Computed values

According to HSE06, wurtzite aluminium nitride (P63mc, hexagonal) (temperature: 500) has a phonon thermal conductivity along c at 500 K from Boltzmann transport calculations with the HSE06 hybrid functional of 149.93 W m⁻¹ K⁻¹.
According to HSE06, BaCaInSbO6 (P21, monoclinic) has a computed lowest direct bandgap of 3.50 eV, a ρ_calc of 6.31 g/cc and a decomposition energy ΔEd (compound minus competing phases) of 43 meV per atom.
At the r2SCAN level, the (100) surface of Ni2Be6Si (I41/amd, tetragonal) (no spin) shows a surface formation energy of 1.99 J m⁻².
At the strained cells' levels (r²SCAN, without spin-orbit coupling) level, Sn2Sb2Se5 (P-3m1, trigonal) (temperature: 900, bands: hse06, carriers: holes, doping: 19) shows a deformation potential constant for holes of 2.9 eV.
At the r2SCAN level, columbite calcium metaniobate shows a modulus of rigidity of 55 GPa and an E-modulus of 141 GPa.
At the r2SCAN level, the (010) surface of MgAl2GeN4 (Pmn21, orthorhombic) shows a VBM depth below vacuum of 4.91 eV.
According to r2SCAN, Na3NbO4 (trisodium niobate) (P2/c, monoclinic) has an ε_elec from r2SCAN of 3.32.
At the PBEsol level, La2TiO5 (P21/c) shows an average volume per atom of 15.3 A^3/atom. In the lab, La2TiO5 (Pnma) shows a volume of 15.46 Å³/atom (293 K, diffraction).
According to r²SCAN with the coupling to phonons, Zr3Zn (P4/mmm, tetragonal) (spin-orbit: if heavy) has a Sommerfeld coefficient γ (r2SCAN, SOC-corrected where applicable) of 16.52 mJ/(mol K²).
According to r²SCAN+rVV10, K12Pr10Se3S20 (P2, monoclinic) has a ΔHf of -2.00 eV/atom.
At the G0W0@r²SCAN level, Hf2CS MAX phase (start: r²SCAN) shows an inelastic lifetime τ of 2 eV electrons in the G0W0 approximation of 13.2 fs, a single-shot GW inelastic MFP of excited electrons at 2 eV of 7.2 nm, an inelastic lifetime τ of 2 eV holes in the G0W0 approximation of 7.4 fs, an inelastic mean free path (IMFP) of 2 eV holes from G₀W₀ of 4.4 nm and a single-shot GW inelastic MFP of excited electrons at 5 eV of 1.0 nm.
According to r²SCAN+rVV10, Cs3LiZnGaSb3 (P-6, hexagonal) has a B0 of 24 GPa.